First-principles data

DFT-PBE run on Ge4Si3Sn [Pmm2], under biaxial strain of +1% in the (001) plane finished: calculated band gap = 0.18 eV
DFT-PBE run on rock-salt rubidium hydride [Fm-3m], under biaxial strain of +1.5% in the (001) plane finished: calculated band gap = 2.92 eV [measured: unstrained RbH (Fm-3m): band gap = 4.91 eV (powder, optical transmission)]
DFT (LDA) run on AlCdInO4 [Imma], under biaxial strain of +1.5% in the (001) plane finished: calculated band gap = 1.18 eV
DFT-PBEsol run on HfZrO4 [P-4m2], at 8 GPa finished: calculated band gap = 4.17 eV
hybrid DFT (HSE06) run on zirconium(IV) silicate [P-6m2], lattice parameters set to GeSiO4 values finished: calculated band gap = 6.46 eV [measured: unstrained ZrSiO4 (body-centred tetragonal, I41/amd): band gap = 6.5 eV (approximate)]
PW91 run on O2PbSSn [P4/mmm] finished: calculated band gap = 0.00 eV
r2SCANh run on titanium orthosilicate [R-3m], P = 8 GPa finished: calculated band gap = 4.68 eV
HSE06@PBE run on GaAlN2 [P3m1], -1% uniaxial strain along [1-100] finished: calculated band gap = 4.20 eV